DFT results

Formula & Symmetry & Case & Method & Remark & Result & experiment \\
\hline
monoclinic Tl$_2$LaI$_5$ & P2$_1$/m & - & r2SCAN+rVV10, averaged at 300 K & - & ⟨m$_h$*⟩ 0.54 mₑ & - \\
orthorhombic Lu$_2$OsCF$_2$ & Immm & - & r2SCAN+rVV10 & - & E$_{form}$ -2.20 eV/atom & - \\
monoclinic K$_2$PdF$_4$ & C2/m & - & r2SCAN & - & static k value 4.8 & - \\
cubic DyTl & Pm$\bar{3}$m & - & PBEsol, at 300 K with vibrations & - & PBEsol volume at 300 K including vibrational effects 26.23 Å³/atom & volume = 26.22 Å³/atom (diffraction) \\
tetragonal Zr$_2$AuH$_2$ & I4/mmm & - & r2SCAN & - & mean atomic volume 13.5 Å³/atom & - \\
tetragonal LuOI & P4/nmm & - & Boltzmann equation in r2SCAN+rVV10 & - & orientation-averaged phonon thermal conductivity at 300 K from r²SCAN Boltzmann transport calculations 4.71 W m-1 K-1; smallest principal value of the lattice thermal conductivity tensor at 300 K from the Boltzmann transport equation with r²SCAN 0.56 W m-1 K-1; r2SCAN BTE coherent share of κ$_{lat}$ at 300 K 2 %; mean phonon Γ/ω (r2SCAN+vdW, 300 K) 2.2 %; κ$_L$,max/κ$_L$,min (r2SCAN+vdW, 300 K) 12.1 & - \\
monoclinic Ir$_3$O$_6$(O$_2$) & P2/m & - & vdW-DF3-opt2 & - & magnetic moment 0.00 Bohr magnetons per atom & - \\
tetragonal NaTcO$_4$ & I$\bar{4}$2m & - & r2SCAN & - & ion-clamped dielectric constant 2.92; minimum optical vibrational frequency 137 cm⁻¹; maximum phonon frequency ω$_{max}$ at Γ (with NAC) 967 cm⁻¹; in-phase vibration frequency of Na and its periodic replicas 149 cm⁻¹ & - \\
trigonal Li$_{13}$Mg$_8$Cu$_{15}$Sb$_4$ & P$\bar{3}$m1 & spin polarisation off & r2SCAN & - & E$_{form}$ -0.31 eV/atom & - \\
Sc2MoO6 & R3 & - & r2SCAN+rVV10 & - & E$_{form}$ -3.05 eV/atom & - \\
rhombohedral YAc$_2$CoO$_6$ & R$\bar{3}$ & - & r2SCAN+U & - & calculated direct gap E$_g$^dir 3.27 eV & - \\
orthorhombic TaPdPt$_2$ & Pmmn & - & r2SCAN+rVV10 & - & magnetic moment 0.00 Bohr magnetons per atom & - \\
Ge3TeI2Br2 & Cm & - & r2SCAN+rVV10 & - & mean atomic volume 31.2 Å³/atom & - \\
CsICl2 & R-3m & - & rev-vdW-DF2 & - & E$_{form}$ -1.28 eV/atom & formation enthalpy = -511 kJ/mol (powder, reaction calorimetry with aqueous silver nitrate) \\
CaAlSiH & P3m1 & - & HSE06 & - & calculated E$_{gap}$ 0.86 eV & - \\
Ba3SiO & Pm-3m & - & r2SCAN & - & mean atomic volume 30.9 Å³/atom & - \\
monoclinic Na$_2$S$_2$ & P2$_1$/c & temperature: 300 & Boltzmann equation in r2SCAN & - & avg. lattice thermal conductivity (LTC) at 300 K with the r2SCAN meta-GGA 1.59 W m-1 K-1 & - \\
orthorhombic RuBr$_2$F & Immm & - & r2SCAN & - & lowest principal plasma energy 0.43 eV; solar-weighted absorptance of a planar surface 77 %; −ε$_1$/ε$_2$ at 1550 nm 0.00; reflectance R at λ = 1550 nm 38 %; reflectivity difference ΔR between polarisations at λ = 1550 nm 63 points & - \\
orthorhombic HfTaMo & Imma & - & PBEsol & - & crystallographic density D$_x$ 13.69 g/cm^3; total density of states (TDOS) at E$_F$ 0.98 per eV per atom & - \\
Rb2W4O13 & P1 & - & r2SCAN & - & magnetic moment 0.00 Bohr magnetons per atom & - \\
tetragonal BaPt$_2$Cd$_2$ & I4/mmm & - & r2SCAN & - & solar-weighted absorptance of a planar surface 45 %; −ε$_1$/ε$_2$ at 633 nm 0.00; reflectance R at λ = 633 nm 49 %; light transmittance τ$_v$ of a layer of thickness 10 nm under daylight illumination 30 %; reflectivity difference ΔR between polarisations at λ = 633 nm 16 points; ⟨ε$_2$^inter⟩ (λ = 800–2500 nm) 22.9 & - \\
Cs2CaSnO4 & Cmc21 & - & r2SCAN & - & magnetic moment 0.00 Bohr magnetons per atom & - \\
monoclinic Ru$_3$Rh$_3$Ge$_8$ & C2 & - & r2SCAN & - & r.m.s. velocity on the Fermi surface 2.38 10⁵ m/s & - \\
tetragonal Cs$_2$CrCl$_6$ & I4/mmm & - & r2SCAN & the magnetic order is undecided & site magnetic moment (max.) 1.96 Bohr magnetons; net magnetization 0.00 T; min(E$_{non}$-FM) − E$_{FM}$ 0.0 meV per magnetic atom & - \\
hexagonal TlTaSe$_2$ & P$\bar{6}$m2 & - & r2SCAN+rVV10 & - & magnetic moment 0.00 Bohr magnetons per atom & - \\
tetragonal Ba$_2$Cd & I4/mmm & wavelength: 633, thickness: 10 & r2SCAN & - & lowest principal plasma energy 3.09 eV; ratio of the second-largest to the largest principal plasma energy 1; reflectance R at λ = 633 nm 60 %; −ε$_1$/ε$_2$ at 633 nm 0.83; lightness in CIE L*a*b* colour space 77; a* value 4 & - \\
paraelectric SbSI & - & - & HSE06 & - & calculated direct gap E$_g$^dir 2.31 eV & smallest direct gap = 1.88 eV (paraelectric, along c, 298 K, E parallel to c, absorption edge) \\
monoclinic LiSr$_2$Fe$_2$N$_3$ & C2/c & - & r2SCAN & - & crystallographic density D$_x$ 4.56 g/cm^3; energy relative to competing phases -63 meV per atom; cohesive energy (E$_{coh}$) 4.31 eV/atom & - \\
orthorhombic Pt$_2$PdSi & Cmcm & - & a learned potential, which relaxed it where DFT didn't & - & volume of the structure optimised with an ML potential alone 14.09 Å³/atom; ΔE$_f$ (MLIP-only relaxation) -0.528 eV/atom; energy above hull (E$_{hull}$) from relaxation with only a machine learning interatomic potential 27 meV per atom & - \\
LaC & I4/mmm & - & r2SCAN & - & site magnetic moment (max.) 0.66 Bohr magnetons; net magnetization 0.27 T; abs((N_↑ − N_↓)/(N_↑ + N_↓)) at E$_F$ 63 %; min(E$_{non}$-FM) − E$_{FM}$ 5.5 meV per magnetic atom & - \\
Na2C2O4 & P21/c & - & r2SCAN & - & highest Γ-point phonon frequency without LO–TO splitting 1657 cm⁻¹; position of the strongest Raman peak between 120 and 400 cm⁻¹ 125 cm⁻¹; Raman efficiency of the most intense line between 120 and 400 cm⁻¹ 23.5 10⁻⁹ per cm and steradian; total Raman efficiency S$_{tot}$ in the 120–400 cm⁻¹ window without LO lines 66.5 10⁻⁹ per cm and steradian; Raman area ratio A$_{peak}$/A$_{total}$ (strongest peak within 120–400 cm⁻¹ over full spectrum) 13 % & highest zone-centre phonon = 1643 cm⁻¹ (Raman microprobe) \\
triclinic BaGa$_2$SiS$_6$ & P1 & - & r2SCAN & - & ion-clamped dielectric constant 5.20 & - \\